Computed values

Fe [I4/mmm] by EAM (force field) (remark: doubtful) => V/N 11.9 Å³/atom; vs lab value: Fe (Im-3m): volume = 11.76 Å³/atom (298 K, diffraction)